With hybrid DFT (HSE06), we obtain for rock salt InP in #225 a volume of 21 Å³ per atom. Measurements on InP (F-43m) find a volume of 25.03 Å³/atom (diffraction).

Calculations on ordered In₀.₂Ga₀.₈As₀.₄Sb₀.₆ in #44 (-1% biaxial strain in the (001) plane) with DFT (PBEsol) (remark: without LO-TO splitting) yield a highest zone-center phonon of 249 cm⁻¹.

Calculations on NaAgF₂ in #11 (+2% uniaxial strain along [100], other dimensions held) with evGW@r2SCAN yield a calculated band gap of 4.4 eV.

Calculations on AuSnAs in #160 with PET-OMat-S (machine-learned potential) yield a lowest optical phonon at the zone centre (negative if imaginary) of 58.33 cm⁻¹.